- CrNaK<sub>3</sub>Cl<sub>6</sub> (R-3m), at p = 4 GPa: r²SCAN electronic DOS in a window of about ±0.4 eV centered on the Fermi energy 0.223 states/eV per atom, spin polarisation of the electronic states near the Fermi level 100 %, highest spin moment of any atom 3.758 μ_B
- InBNAs (R3m): GGA-PBEsol average volume per atom 14.8 Å³ per atom
- GaTe, sheet: GGA-PBE ΔH<sub>f</sub> -0.37 eV atom⁻¹
- SnRuSr<sub>2</sub>O<sub>6</sub> (P4/mbm): GGA-PBEsol electronic DOS in a window of about ±0.4 eV centered on the Fermi energy 0.312 states/eV per atom, spin polarisation of the electronic states near the Fermi level -14.84 %, highest spin moment of any atom 0.999 μ_B, ΔE vs. I4/m order -33.30 meV atom⁻¹
- ZnPdNi<sub>3</sub>Co<sub>3</sub> (P4mm): MACE-MPA-0 (machine-learned potential) lowest ω<sub>opt</sub>(Γ) (< 0 if imaginary) 74.44 cm^-1
- CoFeB (Ima2), -1.6% biaxial strain in the (001) plane: GGA-PBEsol lattice parameter a 4.081 Å, b lattice parameter 4.896 Å, cell length c 5.039 Å, crystallographic density D<sub>x</sub> 8.286 g/cc, average distance from each atom to its closest neighbor 2.090 Å, minimum first-shell coordination distance d<sub>min</sub> of B 2.040 Å
- Ge3Hf3N8 (P-6), -2% biaxial strain in the (0001) plane: GGA-PBE hole effective mass (harmonic mean over directions) 1.461 m0, E<sub>strain</sub> 9.781 meV atom⁻¹, mean in-plane stress (negative in compression) -4.988 GPa
- BN (P-6m2), -3% uniaxial strain along [11-20]: HSE06@PBE computed minimum direct energy gap 5.889 eV; vs lab value: BN (hexagonal (h-BN), P63/mmc): smallest direct gap 6.4 eV (film, 300 K, photocurrent spectroscopy)
- ordered Hf<sub>0.5</sub>Zr<sub>0.5</sub>O<sub>2</sub> (P-4m2), at p = 6 GPa: GGA-PBE conduction-band effective mass 0.85 m0
- TiZrPb<sub>2</sub>O<sub>6</sub> (P4/mmm): GGA-PBEsol average volume per atom 13.1 Å³ per atom
- Ga4TeSeS2 (Pm): revPBE computed band gap E<sub>g</sub> 1.30 eV
- MoN (P63/mmc), +2% biaxial strain in the (0001) plane: LDA (VWN) electronic DOS in a window of about ±0.2 eV centered on the Fermi energy 0.429 states/eV per atom
- Cu2Sc2S3Se (C2), -3% uniaxial strain along [100]: GGA-PBEsol (remark: doubtful) σ (uniaxial, tension positive) -0.787 GPa
- In<sub>5</sub>PAs<sub>2</sub>Sb<sub>2</sub> (R3m): GGA-PBE average volume per atom 31.6 Å³ per atom
- Ge<sub>2</sub>Bi<sub>2</sub>S<sub>2</sub>Te<sub>3</sub> (Cm): r²SCAN (remark: doubtful) conduction-band effective mass 0.22 m0
- TaBiS<sub>2</sub>Se<sub>2</sub>, 2D form: LDA electronic DOS in a window of about ±0.2 eV centered on the Fermi energy 0.239 states/eV per atom
- γ-WO<sub>3</sub>, -1.6% uniaxial strain parallel to [100]: GGA-PBE E<sub>strain</sub> 0.461 meV atom⁻¹, σ (uniaxial, tension positive) -0.974 GPa
- Pb2MgSSe2 (Immm), +1% biaxial strain in the (010) plane: GGA-PBEsol maximum distance from Se to its first-shell neighbors 3.167 Å, (010) out-of-plane strain -0.260 %
- Al<sub>3</sub>AsSb<sub>2</sub> (I-4m2): PBEsol+D3(BJ) hole effective mass (harmonic mean over directions) 0.194 m0
- ZnMgSiO<sub>4</sub> (Imma): MACE-MPA-0 (machine-learned potential) average volume per atom 9.9 Å³ per atom
- MgSiN2 (R3m): GW (G0W0 from PBE) computed band gap E<sub>g</sub> 3.16 eV; vs lab value: MgSiN2 (wurtzite-type superstructure, orthorhombic, Pna21): band gap 5.6 eV (powder, X-ray absorption and emission spectroscopy)
- B<sub>3</sub>P<sub>2</sub>As (Cm): MACE-MPA-0 (machine-learned potential) Debye temperature from elastic constants 721.3 K
- HfSi<sub>3</sub>C<sub>2</sub>Ge<sub>2</sub> (P3m1), at p = 16 GPa: GGA-PBE ΔV/V -9.821 %
- ordered Ti<sub>0.75</sub>Zr<sub>0.25</sub>Si (Pmmm), (010) biaxial strain, ε = +1.6%: GGA-PBEsol maximum distance from Si to its first-shell neighbors 2.896 Å, (010) out-of-plane strain -2.156 %